K2SiH6 (Fm-3m): theory against experiment

Highest zone-center phonon (calculated without LO-TO splitting): calculated: GGA-PBEsol 1748 cm⁻¹; r²SCAN 1819 cm⁻¹; MACE-MPA-0 (machine-learned potential) 1723 cm⁻¹; DFT-LDA 1744 cm⁻¹; HSE 1826 cm⁻¹ | experiment: 1739 cm⁻¹ (powder, Raman)
Lattice constant a: calculated: HSE 7.81 Å | experiment: 7.843 Å (powder X-ray diffraction)